Calculated properties

At the DFT (PBEsol) level, CaSe₂ (C2/c) shows a cell length a of 9.288 angstrom, a unit-cell parameter b of 4.497 angstrom, a unit cell dimension c of 8.284 angstrom, a mass per unit volume of 4.402 g/cm³, a mean nearest-neighbor separation of 2.634 angstrom and a lattice angle β of the conventional cell of 120.3 deg.
At the r2SCAN meta-GGA level, SnMnTl₂Te₄ (I4̄2m) (+1% biaxial strain in the (001) plane) shows a cell length a of 8.732 angstrom, a unit cell dimension c of 7.094 angstrom, a mass per unit volume of 6.711 g/cm³, a mean nearest-neighbor separation of 2.973 angstrom, a shortest center-to-vertex distance in the Mn coordination polyhedron of 2.782 angstrom and a d_max from Mn to its first coordination shell of 2.782 angstrom. In experiments on unstrained SnMnTl2Te4 (I-42m), a = 8.45, c = 7.108 Å (175 K, diffraction).
According to r2SCAN+rVV10, Al₃InSTe₅ (Cm) (at 1.5 GPa) has a cell length a of 19.87 angstrom, a unit-cell parameter b of 4.098 angstrom, a unit cell dimension c of 7.020 angstrom, a mass per unit volume of 5.087 g/cm³, a mean nearest-neighbor separation of 2.542 angstrom and a shortest center-to-vertex distance in the In coordination polyhedron of 2.765 angstrom.
At the r2SCAN meta-GGA level, NiCaSi₂ (P6₃/mmc) shows a cell length a of 3.857 angstrom, a unit cell dimension c of 10.69 angstrom, a mass per unit volume of 3.736 g/cm³, a mean nearest-neighbor separation of 2.492 angstrom, a shortest center-to-vertex distance in the Si coordination polyhedron of 2.321 angstrom and a d_max from Si to its first coordination shell of 2.583 angstrom.